Simulation summary

EuBPO5 [P3121] / r2SCAN (remark: the magnetic order is undecided) / largest atomic magnetic moment 6.77 μ_B / volume magnetization μ_0M 0.88 T / energy of the lowest non-ferromagnetic order relative to the ferromagnetic state 1 meV per magnetic atom
CeScPaO6 [Imm2] / r2SCAN+U / V/N 12.4 Å³ per atom
K2LiAlF6 [P4/mmm] / r2SCAN / formation energy per atom -3.45 eV atom⁻¹
Sr2BN2(N3) [P4/mmm] / r2SCAN / net magnetization 0.00 μB/atom
spinel MgRh2O4 [Fd-3m] / r2SCAN+U+rVV10 / net magnetization 0.00 μB/atom
ceria (CeO2) [Fm-3m] / HSE06 / computed direct gap E_g^dir 3.67 eV [measured: smallest direct gap = 3.27 eV (cubic fluorite, powder, UV-vis absorption)]
NdCu2O4 [C2/c] / PBE / V/N 12.0 Å³ per atom
MnF4 [I-42m] / r2SCAN+U / V/N 12.8 Å³ per atom
Ba2PI [R-3m] / PBE / net magnetization 0.00 μB/atom
TlFe(SO4)2 [C2/m] / r2SCAN+U / largest atomic magnetic moment 4.06 μ_B / volume magnetization μ_0M 0.00 T / energy of the lowest non-ferromagnetic order relative to the ferromagnetic state -9 meV per magnetic atom
Li6IrO6 [R-3] / r2SCAN / calculated density 4.55 g/cm^3 / decomposition energy (negative if stable) -10 meV atom⁻¹ / cohesive energy per atom 4.35 eV atom⁻¹
olivine FePO4 [Pnma], metal: Li / r2SCAN+U / cathodic limit vs. Li 3.57 V / first-step Li uptake capacity 59 mAh/g